## La12Sn3Al (P4/mmm, No. 123)
DFT-HSE06 results
lowest optical phonon frequency at Γ (imaginary shown as negative): 26.87 cm⁻¹

## TiSn2S6 (P-31m, No. 162)
PET-OMat-S (machine-learned potential) results
remark: doubtful: it includes the strain energy of another functional's geometry
heat of formation: -0.61 eV atom⁻¹

## Fe4Ir8In3Ga (Pm-3m, No. 221), on the lattice of Fe4Co8In3Ga
AM05 results
average DOS within approximately ±0.4 eV of the Fermi level: 0.815 states/eV per atom
spin polarization P close to the Fermi level: -54.95 %
largest local spin magnetic moment μ_spin: 2.928 Bohr magnetons

## C18H10F3NO6S4 (P-1), at 1 GPa
rVV10 results
V/N: 10.8 Å^3/atom
experimental value: C18H10F3NO6S4 (P-1) at ambient pressure: volume = 11.74 Å³/atom (300 K, diffraction)

## TaZr4W5 (P4/mmm, No. 123)
DFT (LDA) results
remark: doubtful: it includes the strain energy of another functional's geometry
heat of formation: 0.17 eV atom⁻¹

## CoNi5Te8 (F-43m, No. 216)
SevenNet-l3i5 (machine-learned potential) results
K_0: 90 GPa

## PuRh3 (Pm-3m, No. 221)
r2SCAN+SOC results
V/N: 15.7 Å^3/atom
experimental value: volume = 16.11 Å³/atom (diffraction)

## SrAg2GeS3Se (P2)
DFT-HSE06 results
theoretical energy gap: 1.27 eV

## NbW5Mo (Fmm2, No. 42), -2% biaxial strain in the (010) plane
DFT-r2SCAN results
remark: doubtful
strain energy E_s: 21.95 meV per atom

## RhCo3Ni2Cu6 (I4/mmm, No. 139)
HISS results
net spin moment: 0.83 Bohr magnetons per atom

## TaSn3Te8 (P-3m1)
r2SCAN+D3(BJ) results
density ρ: 6.869 g/cm³
⟨d_NN⟩: 2.908 Å
lattice constant a: 4.017 Å
cell parameter along the c axis: 26.95 Å
average nearest-neighbor distance at the 3-coordinate Te site: 2.908 Å

## Au3POSe3 (Cm, No. 8)
DFT-HSE06 results
remark: doubtful: it includes the strain energy of another functional's geometry
heat of formation: -0.25 eV atom⁻¹

## γ-GaSe (R3m, No. 160), +0.5% uniaxial strain along [11-20]
optB88-vdW results
directional harmonic mean hole mass ⟨1/m_h*⟩⁻¹: 0.283 m₀
experimental value: GaSe (phase not stated): hole mass = 0.5 m_e (density-of-states, approximate value, p-type, Hall constant)

## ZrHfSnSe6 (P3m1, No. 156)
DFT (LDA) results
theoretical energy gap: 0.15 eV

## ScHfAl4 (F-43m, No. 216)
DFT-PBEsol results
remark: without LO-TO splitting
highest-frequency Γ mode without LO–TO splitting: 494 cm⁻¹

## Ti5CrMn6 (Immm, No. 71), at 2.5 GPa
vdW-DF-C09 results
average DOS within approximately ±0.4 eV of the Fermi level: 0.918 states/eV per atom